DFT results

crystal, symmetry, case, method, remark, result, experimental value
SnSi3CGe3, Pmm2, -, LDA (VWN), -, DOS near EF (about ±0.2 eV) 0.129 states/eV per atom, -
orthorhombic Sr2ZrSnO6 (strontium zirconium tin oxide), Amm2, -, DFT (PBEsol), -, theoretical lowest direct bandgap 2.982 eV, -
rhombohedral lanthanum gallium oxide, R-3c, -0.75% uniaxial strain along [0001], DFT (PBE), -, energy relative to the unstrained structure 0.521 meV atom⁻¹; applied uniaxial stress (σ > 0 for tension) -1.840 GPa, -
olivine-type lithium iron(II) arsenate, -, -, rev-vdW-DF2, -, largest atomic spin magnetic moment 3.581 μB, -
orthorhombic Hf2ZrNbO8 (hafnium zirconium niobium oxide), Pmm2, -, DFT-LDA, -, unit-cell edge length a 3.526 Å; lattice constant b 3.527 Å; unit cell dimension c 10.07 Å; ρ 8.868 g/cm3; average nearest-neighbor distance ⟨dNN⟩ 2.045 Å; shortest bond length from Hf to its first coordination sphere 2.051 Å, -
monoclinic In3P2As, Cm, -3% biaxial strain in the (001) plane, HSE06@PBE, -, theoretical VBM–CBM gap 0.94 eV, -
hexagonal Ti3C2Si, P6_3/mmc, -, DFT (r2SCAN), -, DOS near EF (about ±0.4 eV) 0.297 states/eV per atom, -
CsPbBrCl2, P4/mmm, -3% biaxial strain in the (100) plane, DFT (r2SCAN), -, theoretical lowest direct bandgap 1.957 eV, "unstrained CsPbBrCl2 (alloy, Pnma): band gap = 2.88 eV"
trigonal TiGeS3Se, P3m1, -, PBE+D3(BJ), -, ΔEf -0.82 eV atom⁻¹, -
orthorhombic Re3B (rhenium boride), Cmcm, at 5 GPa, DFT (r2SCAN), -, volume 12.2 Å³ per atom, Re3B (Cmcm) at ambient pressure: volume = 12.21 Å³/atom (diffraction)
monoclinic Al7Ga2P3As6, Cm, "-4.5% uniaxial strain along [100], other dimensions held", GFN1-xTB (tight binding), -, energy relative to the unstrained structure 17.30 meV atom⁻¹; applied uniaxial stress (σ > 0 for tension) -5.847 GPa, -
trigonal TiS2 (titanium disulphide), P-3m1, +1% biaxial strain in the (0001) plane, DFT-LDA, -, average vF 3.327 10⁵ m/s; energy relative to the unstrained structure 1.961 meV atom⁻¹; mean in-plane normal stress in the tension-positive convention 1.780 GPa, -
monoclinic HfZrTiSiO8, P2, +2% biaxial strain in the (100) plane, DFT (PBE), doubtful, average electron effective mass 1.16 mₑ, -
"spinel cobalt(II,III) sulfide", -, -0.8% uniaxial strain along [001], RPBE, -, volume 14.9 Å³ per atom, unstrained Co3S4 (Fd-3m): volume = 14.84 Å³/atom (diffraction)
Mo4SSeTe6, -, 2D sheet, DFT-LDA, -, DOS near EF (about ±0.2 eV) 0.336 states/eV per atom, -
B2 MgPd, -, -, LAK, doubtful, average vF 6.414 10⁵ m/s, -